Calculated properties

isolated neutral He–As diatomic system, different orbitals for different spins, lowest state found | scalar-relativistic r2SCAN | net number of unpaired spins (2.2 Å apart): 3 | net number of unpaired spins (2.4 Å apart): 3 | net number of unpaired spins (2.6 Å apart): 3 | net number of unpaired spins (2.8 Å apart): 3 | net number of unpaired spins (3 Å apart): 3
an As dangling bond (backed by one As, one Ga and one In) near the interface of Al2O3 on As-terminated In0.5Ga0.5As(001), 1.4 Å into the In0.5Ga0.5As from interface 2, the lower As-terminated (001) face of In0.5Ga0.5As against Al2O3, total charge 0, reaction: among the atoms of As• + HF, a step that breaks As-H and forms As-H | HISS (remark: one path at one site in one model; the dangling bond's spin starts on another atom; not checked against measurements) | energy of the initial state relative to the neutral dangling bond alone and HF in the gas: -1.54 eV | reaction energy from separated reactants to separated products: 1.98 eV
nickel disilicide (Fm-3m, no. 225), point defect Si_Ni | LAK + defect scattering theory (remark: not checked against measurements; the real crystal may never be dilute in its defects) | residual resistivity in the dilute limit: 16.8 μΩ cm per at.%
D022 NbPd3 | r²SCAN | lattice constant a: 3.9014 Å | lattice constant c: 8.0256 Å [experimental value: a = 3.895, c = 7.913 Å (diffraction)]